Simulation summary

Calculations on Lu4Rh7Ge6 (space group Im-3m) with r2SCAN yield a V/N of 17 Å^3/atom. Experimentally, Lu4Rh7Ge6 (Im-3m) has a volume of 16.48 Å³/atom (diffraction).
With r2SCAN, we obtain for La2Zn17 (space group R-3m) a V/N of 16 Å^3/atom. Experimentally, it has a volume of 16.89 Å³/atom (diffraction).
Calculations on PtCu2Au (space group P4/mmm) with r2SCAN yield a V/N of 14 Å^3/atom.
Calculations on CoPS (space group P213) with r2SCAN yield a V/N of 13 Å^3/atom.